CsK2RhO2 in No. 139, biaxial ε∥ = +1%, (001) plane / SCAN+rVV10 / computed band gap 1.66 eV
In3BP4 in No. 38 / LDA (remark: doubtful: the gap is so narrow that the bands may be crossed or inverted) / computed band gap 0.07 eV
Ta3Ru3Pd2 in No. 47, -2.25% (100) biaxial strain, out-of-plane dimension fixed / MS-PBEl / computed band gap 0.00 eV
NbPO5 in P4/nmm / r²SCAN / computed band gap 3.73 eV
C2H4O2SSe in No. 7 / HSE06+D3 / computed band gap 4.42 eV
Nb4Au3 in P6/mmm / LDA / computed band gap 0.00 eV
scheelite-type CaMoO4 in No. 88 / HSE / computed band gap 5.05 eV [experimental value: band gap = 4.5 eV (tetragonal scheelite, single crystal, optical absorption)]
Pb2Sn2MgCdSe6 in C2 / HSE / computed band gap 0.68 eV
NiAuIn in Imma, +0.8% uniaxial strain along [010] / PBEsol+DMFT / computed band gap 0.00 eV
NbPt6Zn in No. 65 / GGA-PBEsol / computed band gap 0.00 eV
C6Cl4S6Ru2 in C2/m, at 2 GPa / r2SCAN+rVV10 / computed band gap 1.97 eV
CrGaF6 in P3 / HSE / computed band gap 4.98 eV
ordered WS1.5Se0.5 in No. 8 / HSE06@PBE / computed band gap 1.43 eV
V5S4 in I4/m, +2.4% biaxial strain in the (100) plane / r²SCAN / computed band gap 0.00 eV
monoclinic ZrO2 / mBJ / computed band gap 4.70 eV [experimental value: band gap = 5.5 eV]
CaIr2In7 in I4/mmm / HSE12s / computed band gap 0.00 eV